Simulation summary

crystal & symmetry & case & theory & remark & result & experiment \\
\hline
Co2Ni2IrAl5 & P2/m & - & r²SCAN & - & energy of formation -0.72 eV/atom & - \\
rhombohedral CaSbO3 & R-3 & +3% shear deformation between [11-20] and [0001] & HSE06 & - & mean distance to the nearest neighbour 2.085 Å; shortest distance from Ca to its first shell of neighbours 2.314 Å; longest distance from Ca to its first shell of neighbours 2.591 Å & - \\
tetragonal PbGeAs2 & P-4m2 & - & r²SCAN & - & energy of formation 0.16 eV/atom & - \\
monoclinic Ni5AgCu4Bi2 & Cm & - & r²SCAN & - & energy of formation 0.24 eV/atom & - \\
rhombohedral Pb4ZnS4Se & R3m & - & MACE-MPA-0 (machine-learned potential) & - & energy of formation -0.50 eV/atom & - \\
Ca3Cu7MgZn & R-3m & R-3m order with 100% unlike pairs & r²SCAN & - & density of states within about 0.4 eV of the Fermi level 0.457 states/eV per atom; energy relative to the R3m order 0.508 meV/atom & - \\
zircon-type scandium orthovanadate & I41/amd & (110) biaxial strain, ε∥ = +3%, ε⊥ = 0 & HSE06 & - & theoretical smallest direct gap 4.103 eV; mean in-plane stress, positive in tension 9.822 GPa & unstrained ScVO4 (I41/amd): optical gap = 3.49 eV (77 K, lowest band of the luminescence excitation spectrum) \\
rhombohedral Cd4SnTe5 & R-3m & - & r²SCAN & - & density of states within about 0.2 eV of the Fermi level 0.144 states/eV per atom & - \\
trigonal Ti2VSSe5 & P3m1 & - & rev-vdW-DF2 & - & lattice constant a 3.447 Å; lattice constant c 17.88 Å; density 5.177 g/cm³; mean distance to the nearest neighbour 2.504 Å; shortest distance from S to its first shell of neighbours 2.374 Å; longest distance from S to its first shell of neighbours 2.374 Å & - \\
X2-yttrium oxyorthosilicate & C2/c & - & r²SCAN & - & volume 13.4 Å³/atom & volume = 13.83 Å³/atom (diffraction) \\
monoclinic ZrTa3C2 & C2/m & - & r²SCAN & - & density of states within about 0.4 eV of the Fermi level 0.461 states/eV per atom & - \\
tetragonal CrGa & I41/amd & - & TASK & not the ground state & theoretical band gap 0.00 eV & - \\
orthorhombic VAg2 & Immm & - & r²SCAN & not the ground state; doubtful & lowest optical phonon at the zone centre (negative if imaginary) 97.66 cm⁻¹ & - \\
tetragonal K2TeBrCl5 & I4mm & uniaxial [100] strain of +2.4% & HSE06 & - & volume 31.8 Å³/atom & - \\
monoclinic PbTiO3 (lead(II) titanate) & P21/m & - & r²SCAN & - & elastic Debye temperature 306.3 K & PbTiO3 (P4mm): Debye temperature = 337 K (polycrystal, calorimetric, specific heat) \\
cubic ZrPdPtTl & F-43m & - & r²SCAN & - & density of states within about 0.2 eV of the Fermi level 0.597 states/eV per atom; mean Fermi velocity 4.848 10⁵ m/s & - \\
monoclinic CoAgCu2 & P2/m & - & optB86b-vdW & - & energy of formation 0.27 eV/atom & - \\
rhombohedral SrPtCl6 & R-3m & constrained to the SrPtBr6 lattice & DD-RSH-CAM & - & theoretical smallest direct gap 5.085 eV & - \\
tetragonal Ir8Si & I4/mmm & constrained to the Ni8Si lattice & MACE-MPA-0 (machine-learned potential) & - & elastic constant C44 469.0 GPa; Poisson's ratio (Hill average) 0.361; longitudinal speed of sound in a polycrystal 8.213 km/s; transverse speed of sound in a polycrystal 3.834 km/s; elastic Debye temperature 580.9 K & - \\
Na2YLaO4 & P2/m & - & MACE-MPA-0 (machine-learned potential) & - & bulk modulus 69 GPa & - \\
hexagonal NbMnAs & P-62m & - & r²SCAN & not the ground state; doubtful & energy of formation -0.47 eV/atom & - \\
tetragonal Mn4NiIn5 & P4/mmm & - & PET-OMat-S (machine-learned potential) & without LO-TO splitting & top optical phonon 199 cm-1 & - \\
hexagonal In3CuAl3Ge2 & P-62m & - & r²SCAN & - & lattice constant a 6.904 Å; lattice constant c 4.194 Å; density 6.083 g/cm³; mean distance to the nearest neighbour 2.674 Å & - \\
C18H10Cl2 & P-1 & at 6 GPa & rVV10 & doubtful: the cell isn't fully relaxed; without LO-TO splitting & top optical phonon 3169 cm-1 & - \\
orthorhombic In3Al2N4As & Imm2 & (001) plane strained biaxially by +0.8% & GAM & - & density of states within about 0.2 eV of the Fermi level 0.088 states/eV per atom; energy relative to the unstrained cell 0.764 meV/atom; mean in-plane stress, positive in tension 1.126 GPa & - \\
hcp Ar & P63/mmc & - & evGW0@PBEsol & - & theoretical smallest direct gap 13.82 eV & Ar (Fm-3m): band gap = 14.15 eV \\
rhombohedral CrBiTe2 & R-3m & under 3 GPa & PET-OMat-S (machine-learned potential) & - & volume 27.9 Å³/atom & - \\
trigonal Cd2Zn4S5Te & P3 & (0001) plane strained biaxially by -1.5% & HSE06 & - & theoretical band gap 2.66 eV & - \\
tetragonal Mg3Rh4Ga & P4/mmm & - & PBEsol & - & bulk modulus 144 GPa & - \\
cubic HfBi & P213 & - & r²SCAN & - & lowest optical phonon at the zone centre (negative if imaginary) 70.48 cm⁻¹ & - \\
Co3Ga2 & P4/mmm & - & r²SCAN & doubtful & energy of formation -0.17 eV/atom & - \\
cubic MoCr4Al & F-43m & uniaxial [110] strain of -0.75% & PET-OMAD-S (machine-learned potential) & - & energy relative to the unstrained cell 0.569 meV/atom; uniaxial stress, positive in tension -1.892 GPa & - \\